PdSnF$_6$ [R$\bar{3}$, rhombohedral]
functional: the RPA on formation and cohesion (on r2SCAN's orbitals)
atomisation energy per atom within the random phase approximation (RPA): 3.51 eV/atom

MnSc2N3 [C2/m]
functional: the RPA on formation and cohesion (on r2SCAN's orbitals)
atomisation energy per atom within the random phase approximation (RPA): 5.60 eV/atom

TiNi6Si [P4/mmm]
functional: the RPA on formation and cohesion (on r2SCAN's orbitals)
atomisation energy per atom within the random phase approximation (RPA): 4.72 eV/atom

MgAgSb [F$\bar{4}$3m, cubic]
functional: the RPA on formation and cohesion (on r2SCAN's orbitals)
atomisation energy per atom within the random phase approximation (RPA): 2.54 eV/atom
RPA energy of formation ΔE$_f$: -0.26 eV/atom

half-Heusler TiIrAs [F-43m]
functional: the RPA on formation and cohesion (on r2SCAN's orbitals)
atomisation energy per atom within the random phase approximation (RPA): 5.74 eV/atom

ZrTiO4 [P2/c]
functional: the RPA on formation and cohesion (on r2SCAN's orbitals)
atomisation energy per atom within the random phase approximation (RPA): 6.84 eV/atom

Sc$_3$S$_4$ [C2/m, monoclinic]
functional: the RPA on formation and cohesion (on r2SCAN's orbitals)
atomisation energy per atom within the random phase approximation (RPA): 5.42 eV/atom
RPA energy of formation ΔE$_f$: -2.17 eV/atom

CaIn$_2$ [Imma, orthorhombic]
functional: the RPA on formation and cohesion (on r2SCAN's orbitals)
atomisation energy per atom within the random phase approximation (RPA): 2.56 eV/atom

ZrCu5 [F-43m]
functional: the RPA on formation and cohesion (on r2SCAN's orbitals)
atomisation energy per atom within the random phase approximation (RPA): 3.83 eV/atom

ScRuSi [P$\bar{6}$2m, hexagonal]
functional: the RPA on formation and cohesion (on r2SCAN's orbitals)
atomisation energy per atom within the random phase approximation (RPA): 5.90 eV/atom
RPA energy of formation ΔE$_f$: -0.91 eV/atom

SrZrAs$_2$ [R$\bar{3}$m, rhombohedral]
functional: the RPA on formation and cohesion (on r2SCAN's orbitals)
atomisation energy per atom within the random phase approximation (RPA): 4.55 eV/atom

B2As [C2/m]
functional: the RPA on formation and cohesion (on r2SCAN's orbitals)
atomisation energy per atom within the random phase approximation (RPA): 4.82 eV/atom
RPA energy of formation ΔE$_f$: -0.15 eV/atom

B6As [Cmcm]
functional: the RPA on formation and cohesion (on r2SCAN's orbitals)
atomisation energy per atom within the random phase approximation (RPA): 5.40 eV/atom

SrMnF$_6$ [R$\bar{3}$, rhombohedral]
functional: the RPA on formation and cohesion (on r2SCAN's orbitals)
atomisation energy per atom within the random phase approximation (RPA): 4.16 eV/atom

Ti$_2$NiB$_3$ [R$\bar{3}$m, rhombohedral]
functional: the RPA on formation and cohesion (on r2SCAN's orbitals)
atomisation energy per atom within the random phase approximation (RPA): 5.78 eV/atom

FeB-type YPt [Pnma]
functional: the RPA on formation and cohesion (on r2SCAN's orbitals)
atomisation energy per atom within the random phase approximation (RPA): 6.25 eV/atom
RPA energy of formation ΔE$_f$: -1.32 eV/atom
measured: formation enthalpy -208 kJ/mol, or -1.078 eV/atom (powder, direct synthesis calorimetry at 1473 K)